{"compound": "B2 KCl", "space_group": "Pm-3m", "system": "(110) surface, 10.6 Å film", "method": "PBE0@PBE", "calculated VBM–CBM gap [eV]": 6.2, "measured": "bulk KCl (NaCl structure, Fm-3m): band gap = 8.5 eV (approximate value)"}
{"compound": "CoNiSe4", "space_group": "P2/m", "system": "(110)-oriented surface, t_film = 8.7 Å", "method": "PET-OMat-S (machine-learned potential)", "surface formation energy [J m⁻²]": 0.3}
{"compound": "Ti2Se3Te", "space_group": "P3m1", "system": "iodine dopant on a selenium site (site 3 of 3), on 1 of 12 sublattice sites", "method": "PET-OMat-S (machine-learned potential)", "remark": "doubtful: it includes the strain energy of another functional's geometry", "substitutional energy [eV]": 0.1}
{"compound": "MgZnCl4", "space_group": "C2/m", "method": "PET-MAD-S 1.6 (machine-learned potential)", "remark": "doubtful: it includes the strain energy of another functional's geometry", "formation enthalpy [eV per atom]": -1.8}
{"compound": "In3GaO6", "space_group": "R3", "method": "PBEsol", "unit-cell parameter a [Å]": 5.392, "c [Å]": 14.23, "mass density [g/cm3]": 7.093, "mean NN distance [Å]": 2.050, "average distance from In to its 6 nearest neighbors [Å]": 2.193}
{"compound": "CsBSe3", "space_group": "P21/c", "system": "(001) surface, 12.2 Å film", "method": "HSE06@PBE", "calculated VBM–CBM gap [eV]": 2.5}
{"compound": "CeZrO2S2", "space_group": "R3m", "method": "SevenNet-l3i5+D3(BJ) (machine-learned potential)", "cell volume per atom [Å3/atom]": 19}
{"compound": "Te2Se", "space_group": "C2", "system": "bromine dopant on a selenium site, on 1 of 8 sublattice sites", "method": "MS2", "calculated energy gap between occupied and unoccupied states [eV]": 0.000}
{"compound": "rock salt hafnium carbide", "space_group": "Fm-3m", "system": "(001)-oriented surface, t_film = 4.6 Å", "method": "r2SCAN", "E_vac − EF [eV]": 3.1, "measured": "HfC (Fm-3m): work function = 4.63 eV"}
{"compound": "TiMoAl10", "space_group": "P312", "method": "PBEsol", "remark": "doubtful", "density of states within about 0.4 eV of the Fermi energy [states/eV per atom]": 0.478}
{"compound": "HfZrSe2Te2", "space_group": "P-3m1", "method": "LDA", "remark": "doubtful", "density of states within about 0.4 eV of the Fermi energy [states/eV per atom]": 0.264}
{"compound": "AgCu7PbN3", "space_group": "Cm", "system": "closely spaced dopants", "method": "PBEsol", "remark": "doubtful: the cells may differ in a second way, such as a distortion that only some of them made, so their differences needn't come from the stated change", "defect–defect interaction energy (negative if attractive) [eV]": -1.331}
{"compound": "beta-zirconium nitride chloride", "system": "sheet, 1L", "method": "PBE+D3(BJ)", "formation enthalpy [eV per atom]": -1.9}
{"compound": "CuSeO4", "space_group": "Cmcm", "method": "PBE", "remark": "doubtful: it includes the strain energy of another functional's geometry", "formation enthalpy [eV per atom]": -0.4, "measured": "CuSeO4 (phase not stated): formation enthalpy = -114.36 kcal/mol (298 K)"}
{"compound": "La3Pt3In2Ga", "space_group": "Amm2", "method": "r2SCAN", "density of states within about 0.4 eV of the Fermi energy [states/eV per atom]": 0.624, "mixing enthalpy with respect to P-62m LaPtIn and P-62m LaPtGa [meV atom⁻¹]": 0.226}
{"compound": "hcp Cd", "space_group": "P63/mmc", "system": "(10-10) surface, 7.6 Å film", "method": "r2SCAN+rVV10", "remark": "doubtful", "density of states within about 0.2 eV of the Fermi energy [states/eV per atom]": 0.398}
{"compound": "Cd2In2O5", "space_group": "P-3m1", "system": "sheet, 1L", "method": "PBE+D3(BJ)", "electron affinity [eV]": 6.8}
{"compound": "LuVAs2Cl2", "space_group": "Pm", "method": "PBE+D3(BJ)", "calculated min. direct gap [eV]": 0.573}
{"compound": "Si3H", "space_group": "P-3m1", "system": "sheet, 2-layer-thick film", "method": "HSE06@PBE", "calculated min. direct gap [eV]": 2.082}
{"compound": "HfTi2VO8", "space_group": "Cmmm", "system": "neutral titanium vacancy, supercell size: 24 atoms", "method": "r2SCAN", "total magnetization of the cell [Bohr magnetons]": 0.929, "maximum atom-resolved spin moment [Bohr magnetons]": 0.201}
{"compound": "WN (tungsten mononitride)", "system": "(10-10) film, about 8 Å thick, with indium in place of the outermost tungsten", "method": "PBEsol", "E_vac − EF [eV]": 3.8}
{"compound": "Hf3SnSi2Ge2O16", "space_group": "Pmm2", "method": "PBEsol", "formation enthalpy [eV per atom]": -2.6}
{"compound": "C16 Zr2Fe", "system": "(101)-oriented surface, t_film = 10.4 Å", "method": "PBEsol", "surface formation energy [J m⁻²]": 2.0}
{"compound": "HfPtBi", "space_group": "I4mm", "system": "(110)-oriented surface, t_film = 7.2 Å", "method": "WC", "E_vac − EF [eV]": 4.0}